marcasite-type OsP2 in Pnnm, (010) surface, 11.8 Å film
functional: DFT-r2SCAN
calculated bandgap energy: 0.72 eV
measured: bulk OsP2 (Pnnm): band gap = 1.13 eV (powder, 298 K, diffuse reflectance)

As2P2Zn4Zr in P4/mmm
functional: DFT-PBE
electronic DOS in a window of about ±0.4 eV centered on the Fermi energy: 0.175 states/eV per atom
Voigt–Reuss–Hill shear modulus: 35.66 GPa
polycrystalline Young's modulus (Hill): 92.54 GPa
elastic tensor component C11: 134.2 GPa
elastic tensor component C12: 40.23 GPa
elastic tensor component C13: 45.78 GPa

NbMnGe in P-62m
functional: DFT-r2SCAN
net magnetization: 0.94 μ_B/atom

L10 AgAu in P4/mmm, (110)-oriented surface, 4.1-Å-thick slab
functional: MACE-MPA-0 (machine-learned potential)
surface energy: 0.84 J/m2

MoSe3TeW in P2/m
functional: DFT-PBE
hole effective mass (harmonic mean over directions): 1.089 mₑ

rock-salt scandium mononitride, (001)-oriented surface, 13.5-Å-thick slab
functional: DFT-PBEsol
surface energy: 1.35 J/m2

4H-SnS2 in P63mc, sheet, 3 layers
functional: DFT (LDA)
calculated E_g (direct): 1.441 eV
measured: bulk SnS2 (CdI2 type, P-3m1): smallest direct gap = 2.88 eV (single crystal, forbidden direct transitions, optical absorption)

BiSbSTe2 in R3m, sheet, 2 layers
functional: HSE06@PBE
remark: doubtful
E_vac − E_CBM: 3.82 eV